Compound, Space group, Case, Functional, Remark, Result, lab value
orthorhombic Tl₂ICl, Amm2, -, rVV10, -, unit-cell edge length a 5.041 angstrom; length of lattice vector b 4.539 angstrom; lattice parameter c 12.52 angstrom; density 6.623 g/cm³; mean nearest-neighbour distance 3.163 angstrom; d_min(Tl–first shell) 3.016 angstrom, -
zinc-blende MgTe, -, -, r2SCAN, -, unit-cell edge length a 6.461 angstrom; density 3.742 g/cm³; mean nearest-neighbour distance 2.797 angstrom; d_min(Te–first shell) 2.797 angstrom; longest Te bond length in the first coordination shell 2.797 angstrom, "a = 6.42 Å (zincblende); MgTe (wurtzite, P63mc): density = 3.85 g/cm³"
orthorhombic MnPt₅, Cmmm, -, r2SCAN, -, unit-cell edge length a 3.903 angstrom; length of lattice vector b 11.85 angstrom; lattice parameter c 3.918 angstrom; density 18.89 g/cm³; mean nearest-neighbour distance 2.740 angstrom, -
MgCdS2, P-4m2, -, r2SCAN, -, unit-cell edge length a 4.085 angstrom; lattice parameter c 11.50 angstrom; density 3.474 g/cm³; mean nearest-neighbour distance 2.487 angstrom, -
InS, Pnnm, -, r2SCAN, -, unit-cell edge length a 4.701 angstrom; length of lattice vector b 10.67 angstrom; lattice parameter c 3.964 angstrom; density 4.908 g/cm³; mean nearest-neighbour distance 2.525 angstrom, "a = 4.443, b = 10.642, c = 3.94 Å (diffraction, on the paper's own axes), density = 5.2 g/cm³ (orthorhombic, 298 K)"
tetragonal LaY₃Ag₂, P4/mmm, -, PBEsol, -, unit-cell edge length a 3.585 angstrom; lattice parameter c 12.26 angstrom; density 6.550 g/cm³; mean nearest-neighbour distance 3.173 angstrom; mean separation ⟨d⟩ between lanthanum and its 12 closest neighbors 3.601 angstrom, -
tetragonal Na₂MnSnS₄, I4̄, +3% equibiaxial strain in (001), HSE06, -, unit-cell edge length a 6.566 angstrom; lattice parameter c 9.584 angstrom; density 2.796 g/cm³; mean nearest-neighbour distance 2.513 angstrom; d_min(Sn–first shell) 2.400 angstrom; longest Sn bond length in the first coordination shell 2.400 angstrom, -
double perovskite Ba₂ScNbO₆, -, -, HSE06, -, unit-cell edge length a 8.217 angstrom; density 6.088 g/cm³; mean nearest-neighbour distance 2.185 angstrom, a = 8.234 Å (X-ray powder diffraction)
trigonal In₅AlAs₆, P3m1, [11̄00] axis strained uniaxially by -2.25%, r2SCAN, -, unit-cell edge length a 4.195 angstrom; lattice parameter c 21.10 angstrom; density 5.342 g/cm³; mean nearest-neighbour distance 2.577 angstrom; d_min(In–first shell) 2.607 angstrom; longest In bond length in the first coordination shell 2.657 angstrom, -
cubic Gd₃ScO, Pm3̄m, at 6 gigapascals, PBEsol, not the ground state, unit-cell edge length a 4.707 angstrom; density 8.481 g/cm³; mean nearest-neighbour distance 2.549 angstrom; d_min(O–first shell) 2.354 angstrom; longest O bond length in the first coordination shell 2.354 angstrom; relative volume change -7.258 %, -
tetragonal Cs₂PtH₂, I4/mmm, -, HSE06, -, unit-cell edge length a 4.504 angstrom; lattice parameter c 13.37 angstrom; density 5.667 g/cm³; mean nearest-neighbour distance 2.277 angstrom; mean separation ⟨d⟩ between platinum and its 2 closest neighbors 1.669 angstrom, -
tetragonal NOBrF₄, I4cm, at 3 gigapascals, HSE06+D3, -, unit-cell edge length a 6.063 angstrom; density 3.249 g/cm³; mean nearest-neighbour distance 1.651 angstrom; average Br-site bond length (4 nearest neighbors) 1.888 angstrom, -
rhombohedral PdSnF₆, R3̄, +0.75% equibiaxial strain in (0001), r2SCAN, doubtful: two programs disagree under PBEsol, unit-cell edge length a 5.314 angstrom, -
τ-MnAl, -, -2.4% equibiaxial strain in (110), r2SCAN, -, unit-cell edge length a 2.708 angstrom; lattice parameter c 3.565 angstrom; density 5.209 g/cm³; mean nearest-neighbour distance 2.586 angstrom; d_min(Al–first shell) 2.586 angstrom; longest Al bond length in the first coordination shell 2.708 angstrom, "unstrained MnAl (τ (L1_0), P4/mmm): density = 5.2 g/cm³; unstrained MnAl (τ, tetragonally distorted CsCl type, P4/mmm): a = 2.77, c = 3.54 Å"
monoclinic Be₃ZnSeTe₃, Pm, +1% equibiaxial strain in (100), HSE06, -, unit-cell edge length a 6.905 angstrom; length of lattice vector b 4.025 angstrom; lattice parameter c 7.012 angstrom; density 5.019 g/cm³; mean nearest-neighbour distance 2.385 angstrom; d_min(Se–first shell) 2.293 angstrom, -
tetragonal Mg₃Pt₂Au, P4/mmm, +1.5% equibiaxial strain in (110), r2SCAN, -, unit-cell edge length a 3.027 angstrom; lattice parameter c 10.71 angstrom; density 11.17 g/cm³; mean nearest-neighbour distance 2.734 angstrom; d_min(Pt–first shell) 2.704 angstrom; longest Pt bond length in the first coordination shell 3.027 angstrom, -
tetragonal B₂NP, P4̄m2, +2.4% equibiaxial strain in (110), r2SCAN, -, unit-cell edge length a 2.924 angstrom; lattice parameter c 8.360 angstrom; density 3.095 g/cm³; mean nearest-neighbour distance 1.774 angstrom; d_min(B–first shell) 1.697 angstrom; longest B bond length in the first coordination shell 1.910 angstrom, -
Z phase (TaCrN), -, +0.75% equibiaxial strain in (001), r2SCAN, -, unit-cell edge length a 3.017 angstrom; lattice parameter c 7.346 angstrom; density 12.26 g/cm³; mean nearest-neighbour distance 2.100 angstrom; d_min(Ta–first shell) 2.162 angstrom; longest Ta bond length in the first coordination shell 2.303 angstrom, -
tetragonal CaMg₂Au₃, P4/mmm, -, r2SCAN, -, unit-cell edge length a 3.381 angstrom; lattice parameter c 10.22 angstrom; density 9.664 g/cm³; mean nearest-neighbour distance 2.881 angstrom, -
L12 ZrRh₃, -, -, r2SCAN, -, unit-cell edge length a 3.929 angstrom; density 10.95 g/cm³; mean nearest-neighbour distance 2.778 angstrom; d_min(Zr–first shell) 2.778 angstrom; longest Zr bond length in the first coordination shell 2.778 angstrom, a = 3.921 Å (Cu3Au type)
orthorhombic Ge₂Si, Imm2, [001] axis strained uniaxially by -4.5%, PBEsol, -, unit-cell edge length a 4.004 angstrom; length of lattice vector b 12.00 angstrom; lattice parameter c 5.326 angstrom; density 4.498 g/cm³; mean nearest-neighbour distance 2.392 angstrom; d_min(Ge–first shell) 2.384 angstrom, -
CaMgS2O8, P-3m1, -, HSE06, -, unit-cell edge length a 5.079 angstrom; lattice parameter c 6.652 angstrom; density 2.866 g/cm³; mean nearest-neighbour distance 1.597 angstrom, -
rhombohedral CoZn₅, R32, -, r2SCAN, -, unit-cell edge length a 4.577 angstrom; lattice parameter c 12.79 angstrom; density 8.286 g/cm³; mean nearest-neighbour distance 2.595 angstrom, -
cubic Fe₂Pd, Fd3̄m, -, PBEsol, -, unit-cell edge length a 6.652 angstrom; density 9.843 g/cm³; mean nearest-neighbour distance 2.487 angstrom, -
monoclinic Cs₂SiS₃, C2/m, [010] axis strained uniaxially by -1.5%, r2SCAN, -, unit-cell edge length a 13.83 angstrom; length of lattice vector b 7.103 angstrom; lattice parameter c 10.04 angstrom; density 3.228 g/cm³; mean nearest-neighbour distance 2.574 angstrom; d_min(Cs–first shell) 3.482 angstrom, -
famatinite-type Cu₃SbSe₄, -, -, r2SCAN, -, unit-cell edge length a 5.664 angstrom; lattice parameter c 11.29 angstrom; density 5.761 g/cm³; mean nearest-neighbour distance 2.426 angstrom, "a = 5.654 Å, density = 6 g/cm³ (298 K, pycnometric)"
monoclinic HfSnGe₂O₈, C2/m, -, r2SCAN, -, unit-cell edge length a 9.231 angstrom; length of lattice vector b 6.094 angstrom; lattice parameter c 4.616 angstrom; density 7.298 g/cm³; mean nearest-neighbour distance 1.925 angstrom; angle between the a and c axes of the conventional cell 90.97 °, -
MoSi2-type Ti₂Pd, I4/mmm, -, PBEsol, -, unit-cell edge length a 3.084 angstrom; lattice parameter c 9.788 angstrom; density 7.213 g/cm³; mean nearest-neighbour distance 2.709 angstrom, "a = 3.09, c = 10.054 Å (X-ray powder diffraction)"
orthorhombic ScNbO₄, Cmc2₁, +1.6% equibiaxial strain in (001), HSE06, -, unit-cell edge length a 3.734 angstrom; length of lattice vector b 16.14 angstrom; lattice parameter c 5.154 angstrom; density 4.317 g/cm³; mean nearest-neighbour distance 1.929 angstrom; longest O bond length in the first coordination shell 2.282 angstrom, -
Ag3Cd2BiO6, C2/m, -3% biaxial strain in the (010) plane, r2SCAN, -, unit-cell edge length a 5.659 angstrom; length of lattice vector b 10.50 angstrom; lattice parameter c 6.486 angstrom; density 7.726 g/cm³; mean nearest-neighbour distance 2.070 angstrom; d_min(Bi–first shell) 2.091 angstrom, -
monoclinic Fe₂As₂O₇, C2/m, -, PBEsol, -, unit-cell edge length a 6.271 angstrom; density 4.726 g/cm³; angle between the a and c axes of the conventional cell 100.5 °, -
CrCu3As2, P-4m2, -, r2SCAN, -, unit-cell edge length a 3.826 angstrom; lattice parameter c 5.918 angstrom; density 7.524 g/cm³; mean nearest-neighbour distance 2.452 angstrom, -